Simulation summary

We ran PBE on SnIn (#194) and found that its density is 6.420 g/cm³, its mean distance to the nearest neighbour is 3.135 Å, its lattice constant a is 4.674 Å, its lattice constant c is 6.386 Å and its shortest distance from Sn to another atom is 3.135 Å. When Al3P2As (P3m1) (-3.6% biaxial strain in the (0001) plane) is calculated with PW91, the energy relative to the unstrained cell is 32.51 meV/atom and the mean in-plane stress, positive in tension is -6.981 GPa. We ran LDA on Sb2STe2 (#160) (under biaxial strain of +1% in the (0001) plane) (remark: without LO-TO splitting) and found that its highest zone-center phonon frequency is 203 cm⁻¹. When In4Al3P3As4 (R3m) (+1% biaxial strain in the (0001) plane, other dimensions held) is calculated with PBE, the energy relative to the unstrained cell is 2.353 meV/atom and the mean in-plane stress, positive in tension is 1.421 GPa. When NiCoGeSi (#26) (uniaxially strained by -3% along [100]) is calculated with MACE-MPA-0 (machine-learned potential), the energy relative to the unstrained cell is 2.523 meV/atom and the uniaxial stress, positive in tension is -2.116 GPa. Measurements on Sb (Pm-3m) at ambient pressure find a = 3.16 Å (diffraction). Measurements on Sb (antimony, A7 (arsenic type), R-3m) at ambient pressure find a density of 6.7 g/cm³. When Sb (Pm-3m) (at 0.5 GPa) is calculated with PBE, the lattice constant a is 3.102 Å, the density is 6.772 g/cm³, the mean distance to the nearest neighbour is 3.102 Å, the shortest distance from Sb to its first shell of neighbours is 3.102 Å, the longest distance from Sb to its first shell of neighbours is 3.102 Å and the change in volume is -0.920 %. When CoNaO2 (#59) is calculated with PBEsol0, the largest spin moment on one atom is 1.933 μB. We ran PBE on κ-AlCo3C (#221) and found that its density is 6.967 g/cm³, its mean distance to the nearest neighbour is 2.013 Å, its lattice constant a is 3.719 Å and its mean distance from the Al site to its 12 nearest neighbours is 2.630 Å. We ran PET-OMat-S (machine-learned potential) on Fe5Si3 (P63/mcm) (-2.4% biaxial strain in the (0001) plane) and found that its energy relative to the unstrained cell is 16.16 meV/atom and its mean in-plane stress, positive in tension is -9.771 GPa. When an atomically thin sheet of MoWSe4 (ε_biax = +1.6% in plane) is calculated with r2SCAN, the ionization potential is 5.51 eV. We ran PBE on Hf2SiN4 (#122) (under biaxial strain of -2.4% in the (001) plane) and found that its volume is 12.1 Å³ per atom. In the lab, Ti2AlC0.5N0.5 (alloy, hexagonal, P63/mmc) shows a density of 4.2 g/cm³ (polycrystal, experimental density). When Al2Ti4CN (#164) is calculated with PBE, the lattice constant a is 3.034 Å, the lattice constant c is 13.66 Å, the density is 4.142 g/cm³ and the mean distance to the nearest neighbour is 2.284 Å. We ran LDA on VTi3Si8 (#38) (under biaxial strain of -0.8% in the (001) plane) and found that its volume is 13.2 Å³ per atom. When Al3BN4 (#215) is calculated with PBE+D4, the volume is 9.2 Å³ per atom. When a sheet of TiOBr is calculated with WC, the calculated band gap is 0.00 eV. When AlNi (#187) is calculated with revPBE, the density of states within about 0.2 eV of the Fermi level is 0.379 states/eV per atom and the mean Fermi velocity is 6.190 10⁵ m/s. We ran r2SCAN on B3PAs2 (#44) (remark: without LO-TO splitting) and found that its highest zone-center phonon frequency is 780 cm⁻¹. We ran PBE on L12 Al3Y (#221) and found that its density of states within about 0.2 eV of the Fermi level is 0.337 states/eV per atom, its mean Fermi velocity is 7.340 10⁵ m/s, its shear modulus (Hill average) is 59.82 GPa, its Young's modulus (Hill average) is 141.9 GPa, its elastic constant C11 is 152.9 GPa and its elastic constant C12 is 36.64 GPa. When Ga2BaH2 (#164) ([0001] axis strained by +3%, remaining dimensions unchanged) is calculated with PET-MAD-S 1.6 (machine-learned potential) (remark: without LO-TO splitting), the highest zone-center phonon frequency is 1455 cm⁻¹. We ran LDA on spinel Mg2GeO4 (under biaxial strain of +2% in the (110) plane, other dimensions fixed) and found that its energy relative to the unstrained cell is 9.843 meV/atom and its mean in-plane stress, positive in tension is 7.598 GPa. When GaAlIn2O6 (#146) is calculated with PBEsol, the mean electron effective mass is 0.23 electron masses. We ran SevenNet-l3i5 (machine-learned potential) on Ga5P4As (R3m) and found that its volume is 21.4 Å³ per atom. We ran PBE on Zn4MnS5 (#156) (ordered, space group P3m1, 10% unlike pairs) and found that its net magnetic moment is 0.50 μB per atom. When ZnLiPS4 (#82) (P = 2 GPa) is calculated with PET-OMat-S (machine-learned potential) (remark: without LO-TO splitting), the highest zone-center phonon frequency is 540 cm⁻¹. Measurements on HfN (NaCl type, Fm-3m) find a formation enthalpy of -369.4 kJ/mol. When B3 HfN is calculated with PET-MAD-S 1.6 (machine-learned potential), the formation energy is -1.66 eV per atom. We ran MACE-MPA-0 (machine-learned potential) on Cu3Ca3SbPAs (#174) and found that its shear modulus (Hill average) is 27.65 GPa, its Young's modulus (Hill average) is 72.10 GPa, its elastic constant C11 is 84.86 GPa, its elastic constant C12 is 46.68 GPa, its elastic constant C13 is 45.66 GPa and its elastic constant C33 is 108.0 GPa. When TaHfN2 (#123) (constrained to the HfWN2 lattice) is calculated with PBEsol, the mean distance to the nearest neighbour is 2.200 Å and the mean distance from the Ta site to its 6 nearest neighbours is 2.202 Å. We ran PBE on ZnMg2O3 (#164) (uniaxially strained by -0.5% along [0001]) and found that its volume is 9.9 Å³ per atom. When Co2PdSi6 (P-3m1) is calculated with PW91, the density of states within about 0.2 eV of the Fermi level is 0.250 states/eV per atom. As measured, PbCsBr3 (Pm-3m) has a volume of 40.45 Å³/atom (diffraction). We ran revPBE+D3(BJ) on α-PbCsBr3 and found that its volume is 42.4 Å³ per atom. We ran GFN1-xTB (tight binding) on SiGe (#160) and found that its volume is 23.0 Å³ per atom. When AlGa7P8 (#115) (under biaxial strain of +2.4% in the (001) plane, other dimensions fixed) is calculated with PBEsol, the hole mass (harmonic mean over directions) is 0.203 m_e, the energy relative to the unstrained cell is 13.35 meV/atom and the mean in-plane stress, positive in tension is 4.199 GPa.